Aurivillius-phase barium bismuth niobate by DD-r2SCANH with spin-orbit coupling => calculated Eg 3.19 eV; vs measured: band gap = 3.3 eV (powder, UV-visible absorption edge)
Mn3 O6 W1 (R-3) by r2SCAN+U+rVV10 => formation enthalpy -2.13 eV/atom